- NbCrSr2O6 (C2/m, monoclinic), +3% axial strain along [010] at fixed cross-section: CAM-B3LYP (remark: not the ground state) theoretical band gap 6.64 eV [observed: unstrained NbCrSr2O6 (Fm-3m): band gap 2.36 eV (diffuse reflectance)]
- HfTiO4 (I41/amd): DFT-r2SCAN mean lattice thermal conductivity at 300 K 2.338 W/(m K), lattice thermal conductivity across the c axis at 300 K 2.158 W/(m K), lattice thermal conductivity along the c axis at 300 K 2.697 W/(m K), mean lattice thermal conductivity at 300 K with a single isotope of each element 2.341 W/(m K)